Calculated properties

HSE06 gives CuSr₂TeO₆ (I4/m) a HSE06 I_IR of the most intense line of 1939 km/mol per formula unit, a HSE06 total integrated infrared absorption intensity per unit volume of 53.05 km/mol per Å³, a HSE06 intensity of the strongest IR band as a share of the total IR intensity of 29 % and a maximum phonon frequency ω_max at Γ (HSE06, no NAC) of 761 cm⁻¹. In the lab, it shows a highest zone-centre phonon of 750.6 cm⁻¹ (polycrystal, 295 K, Raman).

HSE06 predicts that Nb₂Bi₂BaO₉ (Cmc2₁) has a HSE06 I_IR of the most intense line of 3111 km/mol per formula unit, a HSE06 total integrated infrared absorption intensity per unit volume of 108.18 km/mol per Å³, a HSE06 intensity of the strongest IR band as a share of the total IR intensity of 14 % and a maximum phonon frequency ω_max at Γ (HSE06, no NAC) of 897 cm⁻¹.